{"formula": "FeRu", "sg": "Pm-3m", "case": "+1% biaxial strain in the (001) plane", "xc": "RPBE", "net magnetic moment μ [μ_B/atom]": 0.0}
{"formula": "AsCrSe4", "case": "2D slab, strained +3% along both in-plane axes", "xc": "DFT-PBEsol", "net magnetic moment μ [μ_B/atom]": 0.3}
{"formula": "lacunar spinel AlMo4S8", "sg": "F-43m, no. 216", "case": "pressurized to 1.5 GPa", "xc": "DFT-HSE06", "net magnetic moment μ [μ_B/atom]": 0.1}
{"formula": "Fe2O6PbZr", "sg": "R3, no. 146", "xc": "DFT (LDA)", "net magnetic moment μ [μ_B/atom]": 0.0}
{"formula": "Fe5Pd4Pt", "sg": "P4/mmm", "xc": "DFT-PBEsol", "net magnetic moment μ [μ_B/atom]": 1.6}
{"formula": "Co2DyGeSn", "sg": "I4mm, no. 107", "xc": "DFT-PBE", "net magnetic moment μ [μ_B/atom]": 1.0}
{"formula": "Fe3MnSiO7", "sg": "P63", "xc": "DFT-r2SCAN", "net magnetic moment μ [μ_B/atom]": 0.0}
{"formula": "Sc3Ni20B6", "sg": "Fm-3m", "xc": "DFT-PBE", "net magnetic moment μ [μ_B/atom]": 0.0}
{"formula": "In2Mn4O9", "sg": "C2/m, no. 12", "xc": "DFT-r2SCAN", "net magnetic moment μ [μ_B/atom]": 1.0}
{"formula": "RuCo", "sg": "Pm", "case": "+1.5% biaxial strain in the (001) plane", "xc": "DFT (LDA)", "net magnetic moment μ [μ_B/atom]": 0.4}
{"formula": "Co2RuSi", "sg": "Fm-3m, no. 225", "xc": "TPSS", "net magnetic moment μ [μ_B/atom]": 1.0}
{"formula": "FePb2TaS6", "sg": "Fm-3m", "xc": "DFT-PBE", "net magnetic moment μ [μ_B/atom]": 0.4}
{"formula": "A-type praseodymium(III) oxide", "sg": "P-3m1, no. 164", "case": "+2% (10-10) biaxial strain", "xc": "LDA (VWN)", "net magnetic moment μ [μ_B/atom]": 0.8}
{"formula": "Cu2Mn3NiO8", "sg": "R-3m, no. 166", "measured": "CuNi0.5Mn1.5O4 (alloy, spinel): saturation moment per atom = 0.45 μB (4.2 K)", "xc": "DFT-r2SCAN", "net magnetic moment μ [μ_B/atom]": 0.8}
{"formula": "La3NiSnO8", "sg": "Cmcm", "xc": "DFT-r2SCAN", "net magnetic moment μ [μ_B/atom]": 0.1}
{"formula": "L10 iron palladium", "case": "in the ferromagnetic phase", "measured": "FePd (alloy, Fm-3m): saturation moment per atom = 1.685 μB (magnetic induction)", "xc": "DFT-PBE", "net magnetic moment μ [μ_B/atom]": 1.6}